First-principles data

Ba<sub>2</sub>PtSiO<sub>6</sub> (No. 15) by DFT-r2SCAN -> calculated smallest direct gap 2.16 eV
Ti<sub>2</sub>OsO<sub>6</sub> (titanium osmium oxide) (No. 14) by r2SCAN+U -> lowest energy among non-FM spin configurations, referenced to FM -135 meV per magnetic atom
Hf<sub>4</sub>Zr<sub>3</sub>N (hafnium zirconium nitride) (No. 36) by DFT-r2SCAN -> E<sub>f</sub> -0.52 eV/atom
1T-GeS2 (P-3m1) by r2SCAN+rVV10 -> V/N 19.8 A^3/atom; vs experiment: GeS2 (I-42d): volume 22.88 Å³/atom (diffraction)
Fe<sub>3</sub>H (iron hydride) (No. 115) by DFT-r2SCAN -> density ρ 7.36 g/cm^3, signed distance to the hull of all other phases (positive above) 31 meV/atom, cohesive energy E<sub>c</sub> 4.05 eV/atom, electronic density of states at the Fermi level N(E<sub>F</sub>) 0.39 per eV per atom
YBiHfO5 (P21/c) by r2SCAN+rVV10 -> E<sub>f</sub> -3.07 eV/atom
SrLa<sub>2</sub>ZnO<sub>5</sub> (strontium lanthanum zinc oxide) (No. 62) by DFT-r2SCAN -> calculated smallest direct gap 3.31 eV
NiZrF<sub>7</sub> (nickel zirconium fluoride) (No. 14) by r2SCAN+U+rVV10 -> V/N 11.9 A^3/atom
GdGaO2 (P21/m) by DFT-r2SCAN -> E<sub>f</sub> -2.55 eV/atom
YFeBC (No. 26) by DFT-r2SCAN -> bulk modulus B 136 GPa
BaB<sub>6</sub>O (No. 123) by DFT-r2SCAN -> E<sub>f</sub> -0.84 eV/atom
In<sub>2</sub>VAsSe<sub>6</sub> (No. 13) by r2SCAN+rVV10 (remark: the magnetic order is undecided) -> net spin moment 0.27 Bohr magnetons per atom
Zn2SiO4 (R-3) by G₀W₀@r2SCAN -> calculated difference between the direct and fundamental G0W0 band gaps without excitonic effects 0.00 eV
Li<sub>5</sub>CoO<sub>4</sub> (lithium cobalt oxide) (No. 13) by DFT-HSE06 -> calculated smallest direct gap 3.93 eV
Nb<sub>3</sub>Ni<sub>2</sub>Si<sub>3</sub> (niobium nickel silicide) (No. 63), (1 3 1) slab, spin-restricted by DFT-r2SCAN -> surface energy per unit area 2.26 J/m^2
AlTi<sub>2</sub>N<sub>3</sub> (aluminum titanium nitride) (No. 164) by DFT-r2SCAN -> density ρ 5.00 g/cm^3, signed distance to the hull of all other phases (positive above) 110 meV/atom, cohesive energy E<sub>c</sub> 6.28 eV/atom, electronic density of states at the Fermi level N(E<sub>F</sub>) 0.28 per eV per atom
MgAl<sub>2</sub>S<sub>4</sub> (magnesium aluminum sulfide) (No. 91), spin-restricted by r2SCAN+rVV10 -> E<sub>f</sub> -1.39 eV/atom
cubic SrFeO<sub>3</sub> by DFT-r2SCAN -> V/N 11.2 A^3/atom
Cu<sub>3</sub>CdO<sub>4</sub> (copper cadmium oxide) (No. 223) by r2SCAN+U -> shear modulus 52 GPa, Young's modulus (Y) 143 GPa
Ba<sub>2</sub>Ag<sub>2</sub>PbBi<sub>2</sub>Te<sub>4</sub> (No. 164) by HSE06 with spin-orbit coupling -> HSE06 direct–fundamental gap difference including SOC 0.11 eV, HSE06 band gap reduction due to spin-orbit coupling -0.42 eV
Mo2O3 (Fddd) by r2SCAN+U -> bulk modulus B 129 GPa
Au2RuTe3 (P63/mmc) by r2SCAN+rVV10 -> V/N 26.6 A^3/atom
intermetallic Hf<sub>2</sub>ZrNi<sub>9</sub> (No. 164), (20-21) slab, spin-restricted by DFT-PBEsol -> surface energy per unit area 2.17 J/m^2
Fe<sub>5</sub>B<sub>12</sub>N<sub>12</sub>Se<sub>5</sub> (No. 2), (0 0 1) slab by DFT-r2SCAN -> ionization potential 4.70 eV
IrV2O6 (P-31m) by r2SCAN+U -> largest local moment 0.85 Bohr magnetons, volume magnetization μ<sub>0M</sub> 0.13 T, magnitude of the spin polarization at the Fermi level 100 %
intermetallic LiNbFeAl (No. 216) by DFT-r2SCAN -> calculated E<sub>gap</sub> 0.00 eV
TiTaNb<sub>4</sub>Mn<sub>9</sub>Sn<sub>5</sub> (No. 82) by DFT-r2SCAN -> density ρ 8.43 g/cm^3, signed distance to the hull of all other phases (positive above) 45 meV/atom, cohesive energy E<sub>c</sub> 4.29 eV/atom, electronic density of states at the Fermi level N(E<sub>F</sub>) 0.52 per eV per atom
Tl<sub>4</sub>SnS<sub>3</sub> (thallium tin sulfide) (No. 33) by r2SCAN+rVV10 -> density ρ 7.78 g/cm^3, signed distance to the hull of all other phases (positive above) -1 meV/atom, cohesive energy E<sub>c</sub> 3.21 eV/atom; vs experiment: Tl4SnS3 (tetragonal, P4/ncc): density 7.84 g/cm³
K3OsNb2O6(BO3)2 (Pmm2) by DFT-r2SCAN -> net spin moment 0.00 Bohr magnetons per atom
CuSe<sub>2</sub>O<sub>5</sub> (No. 15) by r2SCAN+U+rVV10 -> V/N 13.5 A^3/atom; vs experiment: volume 13.97 Å³/atom (292 K, diffraction)
intermetallic Ti<sub>6</sub>CuGa (No. 123) by DFT-r2SCAN -> E<sub>f</sub> -0.09 eV/atom
intermetallic Mn<sub>2</sub>IrPd<sub>4</sub>Zn<sub>5</sub> (No. 123) by DFT-r2SCAN -> net spin moment 0.00 Bohr magnetons per atom